Simulation summary

* hexagonal aluminum tantalum sulfide AlTa₃S₆ (#193): r²SCAN bulk modulus B0 108 GPa
* Sr2PbSi3O9 (P-1): r²SCAN mean atomic volume 14.5 A^3/atom
* hexagonal uranium cobalt boride U₃Co₇B₂ (#194): r²SCAN mean atomic volume 12.3 A^3/atom [observed: volume = 12.48 Å³/atom (diffraction)]
* trigonal cesium sodium plutonium bromide CsNaPuBr₆ (#163): r²SCAN+rVV10 Pu local moment 4.00 Bohr magnetons, Br local moment -0.03 Bohr magnetons